DFT results

r²SCAN run on tetragonal Ru2LaSi2 [I4/mmm] finished: lowest optical phonon at the zone centre (negative if imaginary) = 120.3 cm⁻¹
PBE+D3(BJ) run on trigonal ReMoW2S8 [P3m1], at 8 GPa finished: change in volume = -9.454 %
HSE run on CdCl2-type CoCl2 [R-3m] finished: computed band gap = 4.2 eV; vs observed: optical gap 3.35 eV (single crystal, charge-transfer absorption edge)
GGA-PBEsol run on trigonal SnPdAg2 [P3m1], on the lattice of Ag2CuSn (remark: doubtful) finished: mean Fermi velocity = 7.920 10⁵ m/s
GGA-PBE run on tetragonal La2Sb [I4/mmm], +1% biaxial strain in the (001) plane finished: volume = 33 Å³/atom; vs observed: unstrained La2Sb (I4/mmm): volume 32.32 Å³/atom (diffraction)
rSCAN run on trigonal Ge2Ga2Te5 [P-3m1], +0.8% biaxial strain in the (0001) plane finished: computed band gap = 0.0 eV
GGA-PBE run on tetragonal PbTiSr2O6 [P4/mmm] finished: lattice constant a = 4.129 Å, lattice constant c = 8.207 Å, density = 6.247 g/cm³, mean distance to the nearest neighbour = 2.165 Å, shortest distance from Pb to its first shell of neighbours = 2.064 Å, longest distance from Pb to its first shell of neighbours = 2.198 Å
GGA-PBE run on Ga2Al2SiO8 [C2/m], +1.6% biaxial strain in the (001) plane, other dimensions held (remark: doubtful) finished: hole mass (harmonic mean over directions) = 3.663 m_e